* orthorhombic Ti3TaMn4 (space group Fmmm, orthorhombic): r2SCAN (remark: doubtful: it includes the strain energy of another functional's geometry) heat of formation -0.08 eV/atom
* cubic Cs2LiBiCl6 (space group Fm-3m, cubic): r²SCANh computed lowest direct bandgap 5.021 eV
* monoclinic Sn2CuIn2 (space group C2/m, monoclinic): r2SCAN mean atomic volume 23.6 Å³/atom
* tetragonal Sc2CrNi9 (space group P4/mmm, tetragonal): PBEsol+DMFT largest screened d-shell local moment in the paramagnetic phase 2.163 Bohr magnetons, maximum equal-time d-shell moment 2.905 Bohr magnetons
* Au5In (space group P4/mmm): rMS-RPBEl computed band gap E_g 0.00 eV
* trigonal BaAl2Hf2O8 (space group P-3, trigonal): G0W0+BSE refractive index at 589 nm including excitonic effects 1.761
* tetragonal B4P3As (space group I-42m, tetragonal), uniaxial strain ε = -1% along [001]: PBEsol energy relative to the unstrained structure 1.145 meV/atom, uniaxial stress σ (positive in tension) -2.954 GPa
* rhombohedral RbYS2 (space group R-3m, rhombohedral), sheared by +1.2% between the [11-20] and [0001] axes: r2SCAN computed band gap E_g 2.73 eV [experiment: RbYS2 (R-3m): band gap 4.04 eV (doped, band edge in photoluminescence excitation)]
* InAlTe2 (space group I4/mcm): HSE06 computed band gap E_g 0.32 eV
* TiMoReS6 (space group Cm): HSE06 (remark: doubtful: it includes the strain energy of another functional's geometry) heat of formation -0.94 eV/atom
* trigonal HfNbCSn (space group P-3m1, trigonal): PET-OMAD-S (machine-learned potential) bulk modulus 143 GPa
* orthorhombic CrRu3 (space group Pmm2, orthorhombic): LDA (VWN) near-Fermi-level density of states (DOS, window half-width ≈ 0.2 eV) 0.996 states/eV per atom, average Fermi velocity 3.862 10⁵ m/s
* triclinic Nb2Ga3 (space group P-1, triclinic): r2SCAN density 8.002 g/cm³, average nearest-neighbour interatomic distance 2.705 Å, a-axis length 3.640 Å, lattice constant b 5.028 Å, cell length c 5.160 Å, average Nb-site bond length (9 nearest neighbors) 2.813 Å
* monoclinic La2Zr2O7 (space group P2_1, monoclinic): PBEsol mean atomic volume 14.1 Å³/atom [experiment: La2Zr2O7 (Fd-3m): volume 14.26 Å³/atom (diffraction)]
* hexagonal NaGaPH (space group P6_3mc, hexagonal): SevenNet-l3i5 (machine-learned potential) mean atomic volume 17.5 Å³/atom
* monoclinic Ba2Cu2Cd2S5 (space group C2/m, monoclinic): SevenNet-0 (machine-learned potential) mean atomic volume 23.7 Å³/atom
* MnAl12 (space group Im-3), +1.5% biaxial strain in the (001) plane, other dimensions held: rMS-RPBEl near-Fermi-level density of states (DOS, window half-width ≈ 0.4 eV) 0.295 states/eV per atom, energy relative to the unstrained structure 4.930 meV/atom, half-trace of the in-plane stress tensor (compression negative) 3.281 GPa
* tetragonal PbCdF4 (space group P4/mmm, tetragonal): r2SCAN bulk modulus 94 GPa
* rhombohedral PuB2C (space group R-3m, rhombohedral), +1.5% (10-10) biaxial strain: PET-OMat-S (machine-learned potential) energy relative to the unstrained structure 5.316 meV/atom, half-trace of the in-plane stress tensor (compression negative) 4.876 GPa
* monoclinic Au2CdSiSe3Te (space group Cm, monoclinic): HSE03 computed band gap E_g 0.58 eV
* trigonal Ni2Cu4Al9 (space group P-3m1, trigonal), pressurized to 20 GPa: PBEsol near-Fermi-level density of states (DOS, window half-width ≈ 0.4 eV) 0.208 states/eV per atom
* Mo2GaSi (space group P63/mmc): r2SCAN near-Fermi-level density of states (DOS, window half-width ≈ 0.2 eV) 0.500 states/eV per atom
* monoclinic Be2Si2BiAs3 (space group C2, monoclinic): r2SCAN hole effective mass (harmonic mean over directions) 0.202 m_0, median energy of optical transitions 4.226 eV
* triclinic C12H11Cl3CoN6 (space group P-1, triclinic): r²SCAN+rVV10 maximum site-projected spin moment 2.469 Bohr magnetons
* monoclinic SrMg2F6 (space group C2/m, monoclinic): r2SCAN average Mg-site bond length (6 nearest neighbors) 1.985 Å
* C8H10N2O6 (space group P1), -1.2% uniaxial strain along [100]: r²SCAN+D3(BJ) longest H bond length in the first coordination shell 1.097 Å, mean ε_trans 0.483 %
* 1T-NbS2, uniaxial strain ε = -1.2% along [1-100]: r²SCAN+D3(BJ) near-Fermi-level density of states (DOS, window half-width ≈ 0.2 eV) 0.572 states/eV per atom, average Fermi velocity 4.671 10⁵ m/s, energy relative to the unstrained structure 1.340 meV/atom, uniaxial stress σ (positive in tension) -1.846 GPa
* C6H8N10O10 (space group P-1), at 6 GPa: HSE06+D3 mean atomic volume 8.3 Å³/atom [experiment: C6H8N10O10 (P-1) at ambient pressure: volume 10.11 Å³/atom (173 K, diffraction)]
* triclinic C10H6Cl2N2S2 (space group P-1, triclinic): r²SCAN+D3(BJ) (remark: doubtful: the cell isn't fully relaxed) hole effective mass (harmonic mean over directions) 5.935 m_0
* tetragonal Sc5Co4Si (space group P4/mmm, tetragonal): SevenNet-l3i5 (machine-learned potential) lowest zone-center optical phonon frequency (negative if imaginary) 42.87 cm-1
* Sr3Hg2Sn2 (space group Immm): PET-MAD-S 1.6 (machine-learned potential) lowest zone-center optical phonon frequency (negative if imaginary) 32.00 cm-1
* orthorhombic Ta3Mo5 (space group Imm2, orthorhombic): BEEF-vdW near-Fermi-level density of states (DOS, window half-width ≈ 0.2 eV) 0.513 states/eV per atom